First-principles data

| crystal | symmetry | method | remark | result | experiment |
|---|---|---|---|---|---|
| Zn4Fe4CrRh3O16 | No. 12 | HSE06 hybrid DFT | - | E_form -1.57 eV atom⁻¹ | - |
| Hf3Co2Zn3(010) surface | No. 63 | the study of adsorption in HSE06 (starting from r²SCAN's structures) | - | E_ads(O) from HSE06 -2.236 eV | - |
| Mg15Zn16SnS32 | No. 119 | r²SCANh | - | computed band gap 2.11 eV | - |
| Pr2PtO4 | Cmce | r2SCAN meta-GGA | 4f moments left out | net spin moment 0.00 μB per atom | - |
| HfZn2Al | No. 123 | r2SCAN meta-GGA | - | rigidity modulus 80 GPa; Young's modulus E 195 GPa | - |
| CrAl3 | No. 139 | r2SCAN meta-GGA | - | average energy of a set of vacancies 1.57 eV | - |
| Zn2BeO3(33-1) surface | No. 9 | r²SCAN+rVV10 | - | surface energy 1.46 J/m2 | - |
| monoclinic indium orthoniobate | - | PBE0 | - | average volume per atom 12.0 A^3/atom | volume = 11.96 Å³/atom (diffraction) |